DFT results

With rev-vdW-DF2, we obtain for CSe2 (R-3c) a calculated smallest direct gap of 2.095 eV.
Calculations on Ba3Zn2Ge2 (Immm) with DFT (PBEsol) yield a lowest Γ-point phonon frequency excluding acoustic modes (imaginary reported as negative) of 45.86 1/cm.
With rev-vdW-DF2, we obtain for tetragonal Mg₈Al (#139) (remark: doubtful: it includes the strain energy of another functional's geometry) a heat of formation of 0.01 eV/atom.
With CAM-B3LYP, we obtain for Mg6TiO8 (Fm-3m) (+1% uniaxial strain along [001]) (remark: without LO-TO splitting) a highest-frequency Γ mode without LO–TO splitting of 701 1/cm.
With r²SCAN+SOC, we obtain for orthorhombic HfTaW₂Si₄ (#47) a DOS near EF (about ±0.2 eV) of 0.483 states/eV per atom.
Experimentally, USb (Fm-3m) has an ordered moment of 2.82 μB (rock-salt, for U, neutron scattering). With HSE06 hybrid DFT, we obtain for USb (Fm-3m) a DOS near EF (about ±0.2 eV) of 0.193 states/eV per atom, a DOS spin polarization near EF of 59.62 % and a largest atomic spin magnetic moment of 2.768 μB.
In experiments on PtSn (P63/mmc), the density is 13.18 g/cm³ (niggliite, nickeline group) and a = 4.111, c = 5.446 Å (niggliite). With r2SCAN meta-GGA, we obtain for NiAs-type PtSn (#194) a density of 12.81 g/cm3, a ⟨dNN⟩ of 2.748 Å, an a-axis length of 4.140 Å, a c-axis length of 5.480 Å and a mean bond length between the Sn site and its 6 nearest neighbours of 2.755 Å.
With DD-RSH-CAM, we obtain for tetragonal CdBe₂HgTe₄ (#121) a calculated energy gap of 1.80 eV.
Calculations on tetragonal Ni₅GaP (#123) with PET-OMAD-S (machine-learned potential) yield an average volume per atom of 11.2 Å³/atom.
With PBEsol+DMFT, we obtain for orthorhombic Mg₂RhIn (#63) a largest screened d-shell local moment in the paramagnetic phase of 0.042 μB, a maximum instantaneous local moment of a d shell of 1.032 μB and a quasiparticle mass renormalisation of 1.057.
With r2SCAN meta-GGA, we obtain for tetragonal SrCa₄Ag₅ (#123) ((001)-plane biaxial strain: +1%) a strain perpendicular to the (001) plane of -0.623 %.
Calculations on rhombohedral In₄GaSb₅ (#166) (under 3 GPa) with HSE06 hybrid DFT yield a DOS near EF (about ±0.2 eV) of 0.484 states/eV per atom.
Calculations on tetragonal Co₃AgAl₄ (#123) with HSE12s (remark: doubtful: the k-mesh, or the interpolation on it, may be too coarse) yield a DOS near EF (about ±0.2 eV) of 0.234 states/eV per atom.
With r²SCAN+D3(BJ), we obtain for triclinic C₁₆H₂₀Te₂ (#2) (remark: doubtful: two programs disagree under rVV10) an electron effective mass m* of 2.02 m₀.
With r2SCAN meta-GGA, we obtain for rhombohedral Al₄BP₅ (#160) an average volume per atom of 18.9 Å³/atom.
In experiments on unstrained ZrSe2O6 (phase not stated), the density is 4.3 g/cm³. With r²SCAN+D3(BJ), we obtain for trigonal ZrSe₂O₆ (#164) ((0001)-plane biaxial strain: +3%) an a-axis length of 5.727 Å, a c-axis length of 5.050 Å, a density of 3.996 g/cm3, a ⟨dNN⟩ of 1.746 Å, a minimum distance from O to its nearest neighbors of 1.703 Å and a largest O–ligand distance in the first coordination shell of 1.703 Å.
Calculations on trigonal Ta₄W₂Mo₃ (#164) with PET-OMAD-S (machine-learned potential) yield a lowest Γ-point phonon frequency excluding acoustic modes (imaginary reported as negative) of 88.35 1/cm.
Calculations on trigonal SrZrTeO₆ (#149) with r2SCAN meta-GGA yield a density of 4.990 g/cm3, a ⟨dNN⟩ of 2.021 Å, an a-axis length of 5.415 Å, a c-axis length of 5.273 Å and a mean bond length between the Zr site and its 6 nearest neighbours of 2.106 Å.
Calculations on triclinic C₆H₁₂S₂ (#2) with DD-RSH-CAM yield a calculated energy gap of 5.42 eV.
As measured, unstrained ZnSnO3 (R-3) has an optical gap of 3.7 eV (at an unstated temperature, by optical absorption). Calculations on ilmenite ZnSnO₃ (-3% axial strain in the [0001] direction) with PBEsol+D3 yield a calculated energy gap of 1.54 eV.
Calculations on tetragonal Ru₄CoPtAl₆ (#123) (+1% biaxial strain parallel to (001), zero out-of-plane strain) with PET-OMat-S (machine-learned potential) yield an E(ε) − E(0) of 3.436 meV/atom and an average in-plane stress (tensile positive) of 4.013 GPa.
With DFT (PBEsol), we obtain for tetragonal FeCo₂Ge (#123) a magnetocrystalline anisotropy constant K (K > 0 for an easy axis) of -0.706 MJ/m³, an element-resolved orbital moment for the most magnetic element of 0.068 μB, a Poisson's ratio from the Hill-averaged bulk and shear moduli of 0.338, a longitudinal sound velocity vl (polycrystalline) of 5.851 km s⁻¹, a transverse elastic wave velocity in the polycrystal of 2.892 km s⁻¹ and a Debye characteristic temperature from elastic data of 430.6 K.
When CdF2 (Fm-3m) is measured, the electron mass is 0.4 m_e. Calculations on PbCl2-type CdF₂ with BLYP yield an electron effective mass m* of 0.34 m₀.
With MVS, we obtain for triclinic CrOBrCl₃ (#1) (constrained to the MoOBrCl₃ lattice) (remark: doubtful: the cells may be in different spin or electronic states, so their differences needn't come from the stated change) a calculated energy gap of 0.00 eV.